First-principles data

chalcopyrite BeSnAs2 in I-42d; Boltzmann equation in r2SCAN; wave-like tunneling fraction of the lattice thermal conductivity at room temperature from the Boltzmann transport equation with r2SCAN 0.39 %; κL anisotropy (max/min) at room temperature from the r²SCAN phonon BTE 1.11; lattice thermal conductivity along the least conductive direction at room temperature (BTE, r2SCAN) 23.97 W m-1 K-1; mean fractional phonon linewidth at room temperature from r²SCAN Boltzmann transport calculations 0.28 %; lattice thermal conductivity (κxx + κyy + κzz)/3 at room temperature in r2SCAN 25.73 W m-1 K-1
tetragonal Ni3Au4 in I4/mmm; DFT-r2SCAN; theoretical density 15.74 g/cc; E_compound − E_competing phases 87 meV atom⁻¹; cohesive energy of the solid 3.86 eV/atom; DOS at EF 0.73 per eV per atom
Ba2PdIn3 in Cm; linear response in r2SCAN; electron-phonon coupling constant λ 0.24
tetragonal Mn8Rh in I4/mmm, (411) slab; DFT-r2SCAN; surface energy per unit area 1.9 J m-2
orthorhombic HfVIr in Imma; the bands' velocities (r2SCAN, with PBEsol's spin-orbit correction); r²SCAN intraband plasma frequency with spin-orbit coupling correction, if any 3.85 eV
trigonal ordered MoTe1.5Se0.5 in P3m1; DFT-HSE06; theoretical bandgap energy 1.0 eV
tetragonal DyAgTe2 in P-421m; DFT-HSE06 (remark: 4f levels left out); theoretical direct gap Eg^dir 1.47 eV
monoclinic NiVO4 in C2/m; DFT-HSE06; theoretical bandgap energy 1.0 eV
cubic HfOSe in P213; DFT-r2SCAN; theoretical bandgap energy 2.8 eV
tetragonal Cu2ZnSiTe4 in I-42m; Boltzmann equation in r2SCAN+rVV10; wave-like tunneling fraction of the lattice thermal conductivity at room temperature from the Boltzmann transport equation with r2SCAN 1.11 %; κL anisotropy (max/min) at room temperature from the r²SCAN phonon BTE 1.25; lattice thermal conductivity along the least conductive direction at room temperature (BTE, r2SCAN) 8.03 W m-1 K-1; mean fractional phonon linewidth at room temperature from r²SCAN Boltzmann transport calculations 1.04 %; average κ_lat (r2SCAN+vdW, 300 K) 9.36 W m-1 K-1
La2Ir5B4 in Fmmm; r2SCAN, with independent particles; optical constant k of the film at 193 nm 2.03; optical constant n of the film at a wavelength of 193 nm 2.16; thickness for OD 3 at 193 nm 52 nm
Ge3Te4 in R-3m, (01-18) surface; r2SCAN+D4; work function 4.6 eV
monoclinic Rb3TlO3 in P21/c; r2SCAN+rVV10; formation energy per atom -1.3 eV/atom
cubic NbCoGe in F-43m; DFT-r2SCAN; theoretical direct gap Eg^dir 1.73 eV
tetragonal V2WO6 in P42/mnm; r2SCAN+U; V/N 11 Å³/atom [experiment: volume 10.55 Å³/atom (diffraction)]
Y2FeCrO6 in P21/c, (111) surface; r2SCAN+U; E_vac − E_VBM 5.6 eV
triclinic CuMn2(PO4)3 in P-1; DFT-HSE06; theoretical direct gap Eg^dir 2.33 eV
Bi(N3)3 in P-1; DFT-r2SCAN; theoretical density 3.93 g/cc; E_compound − E_competing phases 601 meV atom⁻¹; cohesive energy of the solid 3.95 eV/atom
orthorhombic K2NaInSb2 in Cmce; r2SCAN+rVV10 with the gap of HSE06, with independent particles; max. principal optical refractive index extrapolated to zero photon energy 3.02; Wemple–DiDomenico oscillator energy 3.1 eV
monoclinic Ni2V2O7 (nickel(II) pyrovanadate) in P21/c; DFT-HSE06 (remark: without scattering by spins); phonon thermal conductivity along a at room temperature from the BTE with HSE06 force constants 6.15 W m-1 K-1; κ_lat along the b axis at room temperature from the phonon Boltzmann equation in HSE06 7.55 W m-1 K-1; lattice thermal conductivity along the c axis at room temperature (BTE, HSE06) 6.65 W m-1 K-1; HSE06-BTE average κ_lat at room temperature with no isotope scattering 6.88 W m-1 K-1; κL along the highest-κL direction (BTE, HSE06, 300 K) 7.55 W m-1 K-1
cubic InCr4S8 in F-43m; DFT-r2SCAN; V/N 20 Å³/atom
tetragonal Pd5ZnSe in P4/mmm; DFT-r2SCAN; root-mean-square band velocity at EF 4.59 10⁵ m/s; ħω_p,a 2.59 eV; plasma energy along the b direction 2.59 eV; Drude plasma frequency for E ∥ c 3.60 eV
Sr2SF2 in P-3m1; DFT-r2SCAN; highest principal lattice thermal conductivity (LTC) at room temperature from an r2SCAN phonon BTE calculation 6.19 W m-1 K-1
Mg6Ge2Si in Immm; DFT-HSE06; largest eigenvalue of the HSE06 κl tensor at room temperature 6.76 W m-1 K-1